Simulation summary

cobalt aluminide(11-20) surface in No. 187, 8.1 Å thick film by LDA → work function 4.16 eV
K2Hg7 in P-3m1 by PBEsol (remark: doubtful) → lattice constant a 6.688 Å, lattice constant c 6.397 Å [observed: a = 6.718, c = 6.413 Å (Rietveld refinement of powder diffraction data)]
ZrHf₃S₈ in No. 164, atomically thin sheet, 1 ML by LDA → electron affinity 5.57 eV
Ru₃Re in No. 194 by SevenNet-0 (machine-learned potential) → volume 14.2 Å³ per atom